Q: What does HSE06@PBE give for 6H-CdI2 in P-3m1 (-1.5% (0001) biaxial strain)?
A: The computed band-gap energy is 2.9 eV.
In experiments on unstrained CdI2 (phase not stated), the band gap is 3.1 eV (bulk).

Task: estimate the DFT-r2SCAN result for ordered SrHf0.5Zr0.5O3 in Fm-3m.
Answer: E_f -3.7 eV/atom

Q: What does DFT-r2SCAN give for Ti3MoSi4 in Pmmm (-2.25% (010) biaxial strain)?
A: The V/N is 14 Å³/atom.

Q: What does DFT-PBE give for Ca2ScNbO6 in Pmm2?
A: The computed band-gap energy is 2.4 eV.

Q: What does DFT-r2SCAN give for ordered PbSn4Se2.5Te2.5 in Cm (-2.4% (001) biaxial strain)?
A: The V/N is 30 Å³/atom.

Q: What does PET-OMat-S (machine-learned potential) give for BaSrBi in Imm2 (-1.2% (100) biaxial strain)?
A: The V/N is 43 Å³/atom.

Q: What does AM05 give for a nanosheet of ordered PbS0.5Se0.5 (remark: doubtful)?
A: The orientationally averaged effective hole mass (harmonic average) is 0.214 mₑ.

Q: What does rev-vdW-DF2 give for SnGe4STe4 in R3m (+0.5% uniaxial strain along [11-20])?
A: The V/N is 27 Å³/atom.

Task: estimate the HSE06@PBE result for La3AlO6 in P3m1.
Answer: computed direct gap E_g,dir 4.076 eV

Q: What does AM05 give for ordered Si0.5Ge0.5 in P63/mmc?
A: The E_f is 0.3 eV/atom.

Q: What does DFT-PBE give for alpha-Hf (+1.5% (10-10) biaxial strain)?
A: The V/N is 23 Å³/atom.
As measured, unstrained Hf (P63/mmc) has a volume of 22.35 Å³/atom (diffraction).

Task: estimate the revPBE result for Ni2CoSn in F-43m (remark: not the ground state).
Answer: E_f 0.0 eV/atom